Simulation summary

Compound; Symmetry; Case; Theory; Remark; Result; measured
La2PoH4; R-3m; -; DFT-LDA; -; "theoretical maximum bandgap in the neighbourhood of the Fermi energy 1.188 eV; theoretical highest occupied to lowest unoccupied eigenvalue gap 1.188 eV"; -
In5AlAs2Sb4; Pm; -; HSE06 hybrid DFT; -; "theoretical maximum bandgap in the neighbourhood of the Fermi energy 0.370 eV; theoretical highest occupied to lowest unoccupied eigenvalue gap 0.370 eV"; -
LiLuTe2; P-3m1; neutral H interstitial, 36-atom cell; r2SCAN+rVV10; -; "theoretical maximum bandgap in the neighbourhood of the Fermi energy 1.477 eV; theoretical highest occupied to lowest unoccupied eigenvalue gap 0.000 eV"; -
orthorhombic Cd2HgZnS4; Pmm2, orthorhombic; neutral zinc-on-cadmium antisite defect (Zn_Cd), periodic cell with 32 atoms; DFT (PBEsol); -; "theoretical maximum bandgap in the neighbourhood of the Fermi energy 0.689 eV; theoretical highest occupied to lowest unoccupied eigenvalue gap 0.689 eV"; -
triclinic MgCd5S2Te4; P1, triclinic; cadmium-site gallium (Ga_Cd) (site 4 of 5), site fraction 1/10; r2SCAN meta-GGA; -; "theoretical maximum bandgap in the neighbourhood of the Fermi energy 0.558 eV; theoretical highest occupied to lowest unoccupied eigenvalue gap 0.000 eV"; -
cation-ordered rocksalt lithium orthoniobate; -; niobium-site gallium (Ga_Nb), site fraction 1/4; r2SCAN meta-GGA; -; "theoretical maximum bandgap in the neighbourhood of the Fermi energy 3.617 eV; theoretical highest occupied to lowest unoccupied eigenvalue gap 0.734 eV"; -
α-uranium trioxide; P-3m1, trigonal; oxygen-site phosphorus (P_O) (2-fold site), site fraction 1/27; HSE06 hybrid DFT; -; "theoretical maximum bandgap in the neighbourhood of the Fermi energy 0.681 eV; theoretical highest occupied to lowest unoccupied eigenvalue gap 0.276 eV; net spin magnetization integrated over the cell 1 μ_B; largest on-site spin moment 0.421 μ_B"; UO3 (P-3m1): band gap 2.26 eV (film, UV-vis spectroscopy)
double perovskite LiLa2RuO6; -; neutral lithium-on-lanthanum antisite defect (Li_La), periodic cell with 40 atoms; HISS; "not the ground state; doubtful"; theoretical maximum bandgap in the neighbourhood of the Fermi energy 0.749 eV; -
monoclinic HfV2O6; C2/m, monoclinic; vanadium-site aluminum (Al_V), site fraction 1/6; DFT (PBEsol); doubtful; theoretical maximum bandgap in the neighbourhood of the Fermi energy 1.886 eV; -
tetragonal CaCu2SiS4; I-42m, tetragonal; copper-site cobalt (Co_Cu), site fraction 1/8; DFT (PBEsol); doubtful; theoretical maximum bandgap in the neighbourhood of the Fermi energy 0.444 eV; -
monoclinic Cs2PaF7; C2/c, monoclinic; neutral fluorine vacancy (V_F) (site 1 of 4), periodic cell with 40 atoms; HSE06 hybrid DFT; -; "theoretical maximum bandgap in the neighbourhood of the Fermi energy 5.798 eV; theoretical highest occupied to lowest unoccupied eigenvalue gap 0.166 eV; net spin magnetization integrated over the cell 1 μ_B; largest on-site spin moment 0.763 μ_B"; -
triclinic CuGeF6; P-1, triclinic; neutral copper-on-germanium antisite defect (Cu_Ge), periodic cell with 32 atoms; HISS; doubtful; theoretical maximum bandgap in the neighbourhood of the Fermi energy 2.715 eV; -
orthorhombic GaAl5As3Sb3; Pmm2, orthorhombic; antimony-site tellurium (Te_Sb) (site 3 of 3), site fraction 1/6; HSE06 hybrid DFT; -; "theoretical maximum bandgap in the neighbourhood of the Fermi energy 1.450 eV; theoretical highest occupied to lowest unoccupied eigenvalue gap 0.000 eV"; -
rhombohedral HgZn3S3Se; R3m, rhombohedral; neutral selenium-on-sulfur antisite defect (Se_S) (site 5 of 6), periodic cell with 48 atoms; ωB97X; -; "theoretical maximum bandgap in the neighbourhood of the Fermi energy 6.190 eV; theoretical highest occupied to lowest unoccupied eigenvalue gap 6.190 eV"; -
rhombohedral Na2CdMnCl6; R3, rhombohedral; neutral manganese self-interstitial (Mn_i), periodic cell with 30 atoms; DFT-LDA; doubtful; theoretical maximum bandgap in the neighbourhood of the Fermi energy 0.422 eV; -
Mn3WO6; R3; neutral Mn vacancy (site 1 of 3), 40-atom cell; HSE06 hybrid DFT; -; "theoretical maximum bandgap in the neighbourhood of the Fermi energy 2.264 eV; theoretical highest occupied to lowest unoccupied eigenvalue gap 2.264 eV; net spin magnetization integrated over the cell 23 μ_B; largest on-site spin moment 4.412 μ_B"; -